Simulation summary

orthorhombic Ni5 Tl1 [Cmmm] by DFT-PBEsol → calculated bandgap 0.00 eV
zinc-blende AlAs [F-43m], at 1.5 GPa by GW (G0W0 from PBE) → calculated bandgap 2.00 eV [experiment: AlAs (F-43m) at ambient pressure: band gap = 2.16 eV]